DFT results

When NaLiP2Se4 in Cm (on the lattice of NaLiAs2Se4) is calculated with PBEsol, the mean electron effective mass is 0.09 electron masses.

When platinum monogermanide in P63/mmc, hexagonal is calculated with LDA, the formation energy is -0.46 eV per atom. Measurements on PtGe (Pnma) find a formation enthalpy of -90.79 kJ/mol (direct synthesis calorimetry).

When ordered GaP0.25As0.75 in Pm, monoclinic (under 1 GPa) is calculated with PBEsol, the volume is 21.7 Å³ per atom.

We ran LDA on NaSn3 in Pm-3m (-2.4% uniaxial strain along [001]) (remark: doubtful) and found that its mean Fermi velocity is 7.444 10⁵ m/s and its energy relative to the unstrained cell is 1.642 meV/atom.

We ran PBE on CsPbBrCl2 perovskite in P4/mmm, tetragonal (under uniaxial strain of +1.5% in the [001] direction) and found that its energy relative to the unstrained cell is 1.013 meV/atom, its uniaxial stress, positive in tension is 0.591 GPa and its hole mass (harmonic mean over directions) is 0.199 m_e.

When RuPtCu2Al8 in C222, orthorhombic is calculated with PBE (remark: doubtful: it includes the strain energy of another functional's geometry), the formation energy is -0.36 eV per atom.

We ran PBEsol on PtNi3Si4 in Pm, monoclinic (under biaxial strain of -1.5% in the (001) plane) and found that its volume is 12.4 Å³ per atom.

When LiCr3Mn2O8 in R-3m, rhombohedral is calculated with PBE+U, the net magnetic moment is 1.21 μB per atom.

We ran PBE on ZrNbO4 in P-4m2, tetragonal and found that its density of states within about 0.2 eV of the Fermi level is 0.635 states/eV per atom.

We ran Stillinger-Weber (force field) on ordered Cd0.5Zn0.5Se in P63mc, hexagonal (under biaxial strain of -3% in the (0001) plane) and found that its volume is 24.1 Å³ per atom.

When ordered Sr0.5Ca0.5Zr0.5Ti0.5O3 in P-42c, tetragonal is calculated with rigid-ion Morse (force field), the volume is 12.7 Å³ per atom.

We ran PET-OMat-S (machine-learned potential) on rutile titanium dioxide in P42/mnm, tetragonal (under biaxial strain of -1.2% in the (001) plane) and found that its volume is 10.5 Å³ per atom. In experiments on unstrained TiO2 (P42/mnm), the volume is 10.40 Å³/atom (diffraction).